With HSE06 hybrid DFT, we obtain for BaO₃Te [P2₁/m, #11] a theoretical band gap of 3.9 eV. Experimentally, it has a band gap of 3.7 eV (powder, diffuse reflectance).
Calculations on AgZn2InS4 [Pmn21] with HSE06 hybrid DFT yield a theoretical band gap of 2.3 eV. In the lab, Ag0.5In0.5ZnS2 (alloy) shows an optical gap of 1.95 eV (solid solution of ZnS and AgInS2).
With GGA-PBEsol, we obtain for HfNi₂Zr [Amm2, #38] a theoretical band gap of 0.0 eV.
Calculations on Li₂O₆SiTe [R3, #146] with r2SCAN+rVV10 yield a theoretical band gap of 3.4 eV.
Calculations on Ru2SeS3 [P21] with HSE06 hybrid DFT yield a theoretical band gap of 1.5 eV.
Calculations on AgGa₂LiS₄ [I4̄, #82] with HSE06 hybrid DFT yield a theoretical band gap of 3.2 eV.
With r2SCAN+U, we obtain for Cs₂Fe₄O₉ [P3̄m1, #164] a theoretical band gap of 0.9 eV.
Calculations on BaSe [P6₃/mmc, #194] with r2SCAN+rVV10 yield a theoretical band gap of 2.0 eV. As measured, BaSe (Fm-3m) has a band gap of 3.6 eV.
Calculations on CdHo₅IO₁₂ [P1, #1] with GGA-PBE (remark: 4f levels left out) yield a theoretical band gap of 1.7 eV.
With r2SCAN meta-GGA, we obtain for S₆TiZr₃ [C2/m, #12] a theoretical band gap of 0.0 eV.
With HSE06 hybrid DFT, we obtain for CuLi₃S₂ [P4̄m2, #115] a theoretical band gap of 3.3 eV.
With HSE06 hybrid DFT, we obtain for LaCuOTe [P4/nmm] a theoretical band gap of 2.2 eV. As measured, LaCuOTe (P4/nmm) has a band gap of 2.31 eV (298 K, bulk sample).
With HSE06 hybrid DFT, we obtain for GaH₄InRb₂ [Amm2, #38] a theoretical band gap of 1.5 eV.
Calculations on AgCa₂SbSe₄ [Cmmm, #65] with HSE06 hybrid DFT yield a theoretical band gap of 0.5 eV.
Calculations on CdKNaTe₂ [P3m1, #156] with HSEsol yield a theoretical band gap of 1.4 eV.
With GGA-PBE, we obtain for CeB2C [R-3m] a theoretical band gap of 0.0 eV.
Calculations on Ba₄Cl₂S₃ [R3̄m, #166] with HSE06 hybrid DFT yield a theoretical band gap of 3.6 eV.
With HSE06 hybrid DFT, we obtain for As₂O₃ [R3m, #160] a theoretical band gap of 4.5 eV. Experimentally, As2O3 (monoclinic, P21/c) has a band gap of 4.0 eV.
With HSE06 hybrid DFT, we obtain for Ba2In4Ga2S11 [P1] a theoretical band gap of 2.9 eV.
With HSE06 hybrid DFT, we obtain for Li5ZnSnSb [R3m] a theoretical band gap of 0.3 eV.
With r2SCAN meta-GGA, we obtain for B₄Be₂Ti₅ [P4̄m2, #115] a theoretical band gap of 0.0 eV.
With r2SCAN meta-GGA, we obtain for Cl₂Tl [I4₁/a, #88] a theoretical band gap of 2.4 eV.
Calculations on RbPO3 [C2221] with HSE06 hybrid DFT yield a theoretical band gap of 7.0 eV.
Calculations on BaLi₃Mg₂Sb₃ [P4̄m2, #115] with HSEsol yield a theoretical band gap of 0.7 eV.